First-principles data

According to HISS+SOC, a (100)-cut slab of K₂CaBr₄ (approximately 12 Å thick, indexed in the unit cell of the ordered structure) has a calculated minimum direct band gap of 5.804 eV.

According to HSE12, the SrHN(110) surface (I4mm) (slab thickness = 10.6 Å) has a calculated minimum direct band gap of 2.177 eV.

At the rSCAN level, aluminum(III) oxide (Al₂O₃) (P2₁/c) shows a calculated minimum direct band gap of 5.188 eV. In experiments on Al2O3 (R-3c), the band gap is 9.0 eV.

At the HISS level, TeO2 (Ima2) shows a calculated minimum direct band gap of 4.723 eV. As measured, TeO2 (alpha-TeO2 (paratellurite), P41212) has a smallest direct gap of 3.79 eV (powder, diffuse reflectance spectroscopy).

At the HISS level, a sheet of RhPCl2 (P3m1) (2 layers) shows a calculated minimum direct band gap of 3.458 eV.

According to HISS, the YTlSSe(112̄0) surface (P6₃mc) (slab thickness = 6.0 Å) has a calculated minimum direct band gap of 2.802 eV.

According to HISS+SOC, the Ba₄P₂O(110) surface (Cmce) (slab thickness = 13.0 Å) has a calculated minimum direct band gap of 1.562 eV.

According to DFT (PBEsol), a (001) slab of dilithium oxide (Li₂O) (P4₂/mnm) (slab thickness = 18.4 Å) has a calculated minimum direct band gap of 3.217 eV.

According to HISS+SOC, Cd₂STe (Pmc2₁) has a calculated minimum direct band gap of 1.729 eV.

At the HISS level, the (11-20) surface of Li4SrAs2 (R-3m) (6.6 Å film) shows a calculated minimum direct band gap of 1.404 eV.

At the GW (G₀W₀@r²SCAN) level, the RbSrCl₂Br(100) surface (P4/mbm) (slab thickness = 11.4 Å) shows a calculated minimum direct band gap of 7.631 eV.

At the hybrid DFT (HSE06) level, MgCdSSe (Pmn2₁) shows a calculated minimum direct band gap of 2.405 eV.

According to HSE03, the MgZn₂Se₃(100) surface (I4̄m2) (slab thickness = 10.1 Å) has a calculated minimum direct band gap of 2.827 eV.

According to DFT (PBEsol), AlBN₂ (R3m) has a calculated minimum direct band gap of 3.815 eV.

At the sX-LDA level, the InGaAsSb(010) surface (Cm) (slab thickness = 10.8 Å) shows a calculated minimum direct band gap of 1.002 eV.

According to HISS, the wolframite-type magnesium molybdate(010) surface (slab thickness = 11.4 Å) has a calculated minimum direct band gap of 5.052 eV. When MgMoO4 (C2/m) is measured, the optical gap is 4.97 eV (the energy at which the edge's Urbach tails converge, from 100 to 500 K, by optical absorption, on a single crystal).